{"formula": "Ni₅Co₃O₁₀", "sg": "Cm", "xc": "r2SCAN+U", "ΔEf [eV atom⁻¹]": -1.12}
{"formula": "GeSi2O6", "sg": "C2", "xc": "DFT-r2SCAN", "ΔEf [eV atom⁻¹]": -2.60}
{"formula": "Gd2Os3Ir", "sg": "P63/mmc", "xc": "DFT-r2SCAN", "K0 [GPa]": 214}
{"formula": "Sr₂Lu₂Hg₃O₈", "sg": "R3̄m", "xc": "DFT-r2SCAN", "cell volume per atom [Å3/atom]": 17.4}
{"formula": "MnFe3B", "sg": "Cmcm", "xc": "DFT-r2SCAN", "density [g cm⁻³]": 7.31, "cohesion energy [eV atom⁻¹]": 4.78, "DOS at the Fermi level [per eV per atom]": 0.414}
{"formula": "BaMgPtSi₂", "sg": "P4/nmm", "xc": "DFT-r2SCAN", "density [g cm⁻³]": 6.36, "DOS at the Fermi level [per eV per atom]": 0.373}
{"formula": "Mn₃Ni₄Al", "sg": "Im3̄m", "case": "double counting: fixed, kelvin: 600", "xc": "PBEsol+DMFT at 600 K with a fixed double counting", "spectral weight on magnetic ions normalised to the total at the poorer edge of the DMFT energy gap, assigned 0 if there is no gap or a broad band sets it [%]": 0.0}
{"formula": "UON", "sg": "P4/nmm", "xc": "DFT-r2SCAN", "cell volume per atom [Å3/atom]": 12.7}
{"formula": "Rb₂(N₃)Br", "sg": "P4/mbm", "xc": "r2SCAN+rVV10", "cell volume per atom [Å3/atom]": 23.2}
{"formula": "NaAsF₄", "sg": "P2₁2₁2", "xc": "DFT-r2SCAN", "density [g cm⁻³]": 3.21, "energy relative to competing phases [meV/atom]": 11}
{"formula": "Zn₂InGaO₅", "sg": "P6₃/mmc", "xc": "DFT-r2SCAN", "shear modulus of elasticity [GPa]": 55, "Young's modulus (Y) [GPa]": 150}
{"formula": "AcCl2F", "sg": "P63/mmc", "xc": "PBE0", "Eg (PBE0) [eV]": 6.80}
{"formula": "Ba₈Mn₁₃Pd₃O₄₀", "sg": "P1̄", "xc": "r2SCAN+U", "ΔEf [eV atom⁻¹]": -2.08}
{"formula": "Na₂Pb₃Se₅", "sg": "C2/m", "xc": "DFT-r2SCAN", "calculated VBM–CBM gap [eV]": 0.00}
{"formula": "Li₅ON", "sg": "R3̄m", "xc": "DFT-r2SCAN", "ΔEf [eV atom⁻¹]": -1.08}
{"formula": "Tm₃Pd₄Zn₄", "sg": "Immm", "xc": "DFT-PBE", "cell volume per atom [Å3/atom]": 18.8}
{"formula": "V₅O₁₂", "sg": "P1̄", "xc": "DFT-r2SCAN", "density [g cm⁻³]": 3.80, "energy relative to competing phases [meV/atom]": 44, "cohesion energy [eV atom⁻¹]": 5.84}
{"formula": "Cs₃Cu₃Sb₂", "sg": "C2/m", "xc": "HSEsol", "cell volume per atom [Å3/atom]": 35.9}
{"formula": "Zn3SiSb2Te2", "sg": "P-4m2", "xc": "r2SCAN+rVV10", "energy relative to competing phases [meV/atom]": 43}
{"formula": "PrRe4Si2", "sg": "Pnnm", "xc": "DFT-PBE", "K0 [GPa]": 229}
{"formula": "Mn₂Zn₄As₂Te₃", "sg": "I4̄m2", "case": "double counting: following, kelvin: 600", "xc": "PBEsol+DMFT at 600 K, paramagnetic", "Eg (DMFT, paramagnetic) [eV]": 0.5, "maximum persistent local magnetic moment along one axis in the paramagnetic state (DMFT) [μ_B]": 4.6, "largest unscreened (instantaneous) local moment along one axis within DMFT [μ_B]": 4.66}
{"formula": "HfTaV₃W", "sg": "P6₃mc", "xc": "DFT-r2SCAN", "density [g cm⁻³]": 12.04, "cohesion energy [eV atom⁻¹]": 6.16, "DOS at the Fermi level [per eV per atom]": 0.92}
{"formula": "PuSBr", "sg": "Pmmn", "xc": "r2SCAN+rVV10", "magnetic moment per atom [μB/atom]": 0.00}
{"formula": "NaIn₂", "sg": "Imma", "xc": "DFT-r2SCAN", "ΔEf [eV atom⁻¹]": -0.24}
{"formula": "YbVO₄", "sg": "Cmcm", "xc": "the Hubbard-I limit (on PBEsol, with multiplets scaled to measurement)", "Ln valence from DFT+Hubbard-I": 3, "energy to transfer an electron from the filled bands into the 4f shell [eV]": 4.2}
{"formula": "Li7N2Cl", "sg": "P-3m1", "xc": "r2SCANh", "calculated VBM–CBM gap [eV]": 2.62}
{"formula": "K₂NaTlF₆", "sg": "Fm3̄m", "xc": "DFT-HSE06", "cell volume per atom [Å3/atom]": 16.8}
{"formula": "Mn₂F₅", "sg": "Immm", "xc": "r2SCAN+U", "magnetic moment per atom [μB/atom]": 0.00}
{"formula": "V₆Pd", "sg": "Cmmm", "xc": "DFT-PBE", "magnetic moment per atom [μB/atom]": 0.00}
{"formula": "ReOs₉", "sg": "R3m", "xc": "DFT-r2SCAN", "cell volume per atom [Å3/atom]": 14.1}
{"formula": "NeHg2Cl4", "sg": "I-4", "xc": "r2SCAN+rVV10", "ΔEf [eV atom⁻¹]": -0.64}
{"formula": "Na2LiFeF6", "sg": "Fm-3m", "xc": "r2SCAN+U", "magnetic moment per atom [μB/atom]": 0.00}